First-principles data

## hexagonal NaIO3 (sodium iodate) in P63
PET-OMat-S (machine-learned potential) results
volume: 17.7 Å³/atom
observed: NaIO3 (Pna21): volume 14.94 Å³/atom (diffraction)

## rhombohedral ordered In0.25Ga0.75P0.75Sb0.25 in R3m, +0.5% equibiaxial strain in (0001)
PBEsol results
volume: 23.6 Å³/atom

## rhombohedral AuNa3Se2 in R-3c
PBEsol+D3(BJ) results
volume: 24.0 Å³/atom

## Cd2HgZnTe3S in Pmm2
SevenNet-l3i5 (machine-learned potential) results
volume: 31.9 Å³/atom

## anti-ThCr2Si2-type BiEr2O2
HSE06 results
volume: 19.8 Å³/atom

## monoclinic ordered ScZr0.75Ti0.25In in C2/m
PET-OMat-S (machine-learned potential) results
volume: 22.3 Å³/atom

## monoclinic SnCdSiO5 in C2/c, under an applied pressure of 16 GPa
r²SCAN results
volume: 11.0 Å³/atom

## MoIr in P4/mmm
HSEsol results
volume: 14.3 Å³/atom
observed: MoIr (Pmma): volume 14.64 Å³/atom (diffraction)

## NbRuIrCo in Pmmm, -0.8% biaxial strain in the (001) plane
r2SCAN+rVV10 results
volume: 13.5 Å³/atom

## rhombohedral ZnNiPdLa in R3m
PBEsol results
volume: 18.7 Å³/atom

## monoclinic Hg3Cd3Se2S4 in Cm
PBEsol results
volume: 26.1 Å³/atom

## monoclinic ordered Hg0.25Zn0.5Cd0.25S0.25Se0.75 in Cm, -1.5% equibiaxial strain in (001)
HSE06 results
volume: 24.8 Å³/atom

## rhombohedral MnAuS2 in R-3m
SevenNet-l3i5 (machine-learned potential) results
volume: 17.9 Å³/atom

## Sr4Mn4SnGe3 in I4mm
r²SCAN results
remark: not the ground state; doubtful
volume: 25.7 Å³/atom

## orthorhombic SnPd2Mg2 in Immm
r²SCAN results
volume: 18.7 Å³/atom

## monoclinic ordered SrCaMgSb1.5As0.5 in Cm
r²SCAN results
volume: 30.7 Å³/atom